DFT results

We ran HSE06 on CuPtF6 (P-1) (remark: doubtful) and found that its calculated largest energy gap near the Fermi level is 3.574 eV. When a neutral O vacancy defect (site 1 of 8) in ZrTiGe2O8 (Cm) (36 atoms/cell) is calculated with r2SCAN-L, the calculated largest energy gap near the Fermi level is 1.875 eV and the calculated occupied-unoccupied gap is 1.875 eV. In the lab, undoped WSe2 (P63/mmc) shows a band gap of 1.35 eV (295 K, optical absorption and photoresponse). We ran DD-RSH-CAM on substitutional Pt on the W site in 2H-WSe2 (P63/mmc) (sublattice concentration 1/8) and found that its calculated largest energy gap near the Fermi level is 0.697 eV and its calculated occupied-unoccupied gap is 0.697 eV. We ran HSE06 on CaMg5As4 (P-3m1) and found that its calculated largest energy gap near the Fermi level is 1.612 eV and its calculated occupied-unoccupied gap is 1.612 eV. When substitutional Zr on the Y site (next to 1 Cl) in Y2I2Cl (C2/m) (sublattice concentration 1/12) is calculated with RS-DDH, the calculated largest energy gap near the Fermi level is 1.203 eV, the calculated occupied-unoccupied gap is 1.203 eV, the total spin magnetic moment of the cell is 1 μB and the maximum site-projected spin moment is 0.621 μB. When H2VSeO5 (P-1) is calculated with HSE06+D3(BJ) (remark: doubtful), the calculated largest energy gap near the Fermi level is 3.304 eV. When Cu substituting for Mg in MgZnSiO4 (Pmc21) (1 in 4) is calculated with HSE06 (remark: doubtful), the calculated largest energy gap near the Fermi level is 3.606 eV. We ran LDA on YHBrI (R3m) and found that its calculated largest energy gap near the Fermi level is 2.943 eV and its calculated occupied-unoccupied gap is 2.943 eV. We ran r2SCAN+rVV10 on Sr2CaWN4 (Pmn21) and found that its calculated largest energy gap near the Fermi level is 2.387 eV and its calculated occupied-unoccupied gap is 2.387 eV. Experimentally, undoped SrNb2O6 (P21/c) has a band gap of 4.18 eV (powder, UV-vis diffuse reflectance absorption edge). When substitutional Se on the O site (site 5 of 6) in monoclinic SrNb2O6 (sublattice concentration 1/24) is calculated with PBEsol, the calculated largest energy gap near the Fermi level is 1.417 eV and the calculated occupied-unoccupied gap is 1.417 eV. In experiments on undoped Ag2PbGeS4 (orthorhombic, Ama2), the band gap is 1.68 eV. When neutral antisite Ag on the Ge sublattice in Ag2PbGeS4 (Ama2) (32 atoms/cell) is calculated with HSE06, the calculated largest energy gap near the Fermi level is 1.755 eV and the calculated occupied-unoccupied gap is 0.000 eV. Measurements on MgGeO3 (Pbca) find an optical gap of 5.68 eV (polycrystal, 295 K, diffuse reflectance). We ran GW (G0W0 from r2SCAN) on CaIrO3-type MgGeO3 and found that its calculated largest energy gap near the Fermi level is 5.412 eV and its calculated occupied-unoccupied gap is 5.412 eV. Measurements on Sn2TiO4 (P42/mbc) find an optical gap of 1.5 eV (roughly, the onset of the photovoltage, at an unstated temperature, by surface photovoltage spectroscopy, on a powder). When Sn2TiO4 (P42/mbc) is calculated with DD-r2SCANH, the calculated largest energy gap near the Fermi level is 2.189 eV and the calculated occupied-unoccupied gap is 2.189 eV. When Al3NP2 (P-4m2) is calculated with MS2, the calculated largest energy gap near the Fermi level is 0.733 eV and the calculated occupied-unoccupied gap is 0.733 eV. We ran r2SCAN+D3(BJ) on substitutional Rh on the Si site in orthorhombic BeSiN2 (sublattice concentration 1/8) and found that its calculated largest energy gap near the Fermi level is 2.913 eV and its calculated occupied-unoccupied gap is 0.680 eV. When a neutral As vacancy defect (site 5 of 8) in InGa5Al2As8 (R3m) (48 atoms/cell) is calculated with HSEsol (remark: doubtful: a hybrid seldom loses a moment, so this one has probably kept a false state from its start), the calculated largest energy gap near the Fermi level is 0.758 eV, the calculated occupied-unoccupied gap is 0.000 eV, the total spin magnetic moment of the cell is 0.000 μB and the maximum site-projected spin moment is 0.001 μB. Experiment gives undoped AgInSe2 (chalcopyrite, I-42d) a band gap of 1.2 eV (298 K). When substitutional Nb on the In site in chalcopyrite AgInSe2 (I-42d) (sublattice concentration 1/8) is calculated with PBE0 (remark: doubtful), the calculated largest energy gap near the Fermi level is 1.067 eV. When Pb8S3SeTe4 (R-3m) is calculated with r2SCAN, the calculated largest energy gap near the Fermi level is 0.872 eV and the calculated occupied-unoccupied gap is 0.872 eV. We ran HSE06+D3(BJ) on substitutional Sn on the Nb site in NbOBrI2 (C2) (16.7% Sn doping) (remark: doubtful: differences from other cells or methods may come from unequal k-meshes, smearings or other settings) and found that its calculated largest energy gap near the Fermi level is 1.344 eV. When a neutral Se interstitial in MgCd2Zn2Se5 (R3m) (40-atom cell) is calculated with SCAN+rVV10, the calculated largest energy gap near the Fermi level is 1.334 eV and the calculated occupied-unoccupied gap is 1.334 eV. When neutral antisite Al on the Ga sublattice (site 2 of 3) in InGa3AlP5 (P1) (40 atoms/cell) is calculated with r2SCANh, the calculated largest energy gap near the Fermi level is 2.228 eV and the calculated occupied-unoccupied gap is 2.228 eV. We ran HSE06+D3(BJ) on Be13AsTe12 (P1) (dopants on nearby sites) and found that its calculated largest energy gap near the Fermi level is 2.188 eV and its calculated occupied-unoccupied gap is 0.000 eV. When scheelite ZrGeO4 is calculated with GW (G0W0 from r2SCAN), the calculated largest energy gap near the Fermi level is 6.016 eV and the calculated occupied-unoccupied gap is 6.016 eV. When substitutional I on the Se site in Cu2HgGeS2Se2 (C2) (sublattice concentration 1/8) is calculated with HSE06, the calculated largest energy gap near the Fermi level is 0.617 eV and the calculated occupied-unoccupied gap is 0.000 eV.